At the PBE0 level, rutile-type CoF2 shows a formation energy from the elements of -2.54 eV atom⁻¹. In the lab, it shows a formation enthalpy of -671.5 kJ/mol (tetragonal, 298 K).
According to SCAN, hashemite (BaCrO4) (remark: from a calculation that gave no moduli) has a C11 of 96.8 GPa, a C12 of 49.3 GPa, a C13 of 42.3 GPa, a C33 of 111 GPa, a C44 of 0.1 GPa and a C66 of 19.7 GPa.
At the HSEsol level, orthorhombic CsSCN (space group Pnma) shows a C33 of 27.8 GPa, a C44 of 1.1 GPa and a C66 of 2.6 GPa.
At the RPBE level, rock-salt MgS (space group Fm-3m) shows a TO phonon frequency at Γ of 210 cm^-1. Measurements on it find a zone-centre TO phonon of 251 cm⁻¹ (NaCl type).
According to optB88-vdW, monoclinic Tl2Hg3S4 (space group C2/c) has a cell volume per atom of 26.9 Å^3/atom. Measurements on it find a volume of 25.07 Å³/atom (293 K, diffraction).
At the revPBE level, CsInTe2 (space group C2/c) shows a calculated smallest direct band-gap energy Eg,dir of 1.34 eV.
According to PBE+D3, monoclinic ZrSe3 (space group P21/m) has a cell parameter a of 5.355 Å, a lattice constant b of 3.725 Å, a lattice constant c of 9.343 Å and a β angle of 97.37 °. When it is measured, a = 5.415, b = 3.753 Å (monoclinic quasi-1D ZrSe3, 300 K, powder XRD, on the paper's own axes).
At the PBE0 level, half-Heusler ErPdSb (remark: 4f levels left out) shows a calculated smallest direct band-gap energy Eg,dir of 1.82 eV.